Computed values

Task: estimate the PET-OMAD-S (machine-learned potential) result for K$_4$PBr (R$\bar{3}$m, no. 166) (fixed K$_4$PCl cell).
Answer: shear modulus (Hill average) 6.15 GPa, Young's modulus (Hill average) 15.79 GPa, elastic constant C11 24.28 GPa, elastic constant C12 9.57 GPa, elastic constant C13 9.12 GPa and elastic constant C33 12.44 GPa

Q: What does DFT (PBEsol) give for indium arsenide (InAs)?
A: The shear modulus (Hill average) is 26.54 GPa, the Young's modulus (Hill average) is 68.68 GPa, the elastic constant C11 is 78.54 GPa, the elastic constant C12 is 44.09 GPa, the elastic constant C44 is 35.46 GPa and the Poisson's ratio (Hill average) is 0.294.
As measured, it has a shear modulus of 29.5 GPa (isotropic average of measured elastic constants), a Young's modulus of 74 GPa, a C11 of 83.3 GPa (cubic ZnS structure), a C12 of 46.4 GPa (cubic), a C44 of 39.59 GPa (single crystal, 293 K) and a Poisson's ratio of 0.3.

Q: What does PET-OMat-S (machine-learned potential) give for AlTa$_2$C$_3$ (Cmcm, no. 63)?
A: The shear modulus (Hill average) is 192.3 GPa and the Young's modulus (Hill average) is 467.0 GPa.

Task: estimate the MACE-MPA-0 (machine-learned potential) result for TiCoAgAl (P4mm).
Answer: shear modulus (Hill average) 53.30 GPa, Young's modulus (Hill average) 139.8 GPa, elastic constant C11 174.0 GPa, elastic constant C12 87.64 GPa, elastic constant C13 102.5 GPa and elastic constant C33 182.0 GPa

Task: estimate the PET-OMAD-S (machine-learned potential) result for zirconium nitride (ZrN) (P$\bar{6}$m2, no. 187).
Answer: shear modulus (Hill average) 112.1 GPa, Young's modulus (Hill average) 287.9 GPa, elastic constant C11 378.1 GPa, elastic constant C12 130.5 GPa, elastic constant C13 116.8 GPa and elastic constant C33 540.1 GPa
Experimentally, ZrN (fcc, Fm-3m) has a Young's modulus of 510 GPa. Experimentally, ZrN (rock salt, Fm-3m) has a shear modulus of 153 GPa (average shear modulus).

Q: What does MACE-MPA-0 (machine-learned potential) give for ZnCdAl4O8 (F-43m)?
A: The shear modulus (Hill average) is 75.27 GPa, the Young's modulus (Hill average) is 197.5 GPa, the elastic constant C11 is 231.0 GPa, the elastic constant C12 is 146.6 GPa, the elastic constant C44 is 110.8 GPa and the Poisson's ratio (Hill average) is 0.312.

Task: estimate the DFT (PBEsol) result for GaAlNP (P3m1, no. 156) (remark: doubtful).
Answer: shear modulus (Hill average) 54.66 GPa, Young's modulus (Hill average) 140.6 GPa, elastic constant C11 169.9 GPa, elastic constant C12 75.40 GPa, elastic constant C13 60.50 GPa and elastic constant C33 267.9 GPa

Q: What does PET-MAD-S 1.6 (machine-learned potential) give for K2ZrWSe6 (P4/mmm)?
A: The shear modulus (Hill average) is 30.42 GPa, the Young's modulus (Hill average) is 78.33 GPa, the elastic constant C11 is 127.7 GPa, the elastic constant C12 is 27.47 GPa, the elastic constant C13 is 27.52 GPa and the elastic constant C33 is 132.3 GPa.